First-principles data

formula	symmetry	method	result	expt.
Fe$_{9}$O$_{10}$	P$\bar{1}$	r2SCAN+U	shear modulus μ 65 GPa; tensile modulus 172 GPa	-
Mn$_{2}$FeO$_{3}$	C2/m	r2SCAN+U	E$_{f}$ -1.79 eV per atom	-
lanthanum gallium garnet	Pm	AMSET (on r2SCAN's bands)	electron mobility (μ$_{e}$) in the PD 105.5 cm²/Vs; hole mobility in the photodiode 4.1 cm²/Vs	-
SrTi$_{2}$O$_{5}$	C2	r2SCAN	mean atomic volume 11.7 Å³/atom	SrTi2O5 (Cmm2): volume = 24.65 Å³/atom (diffraction)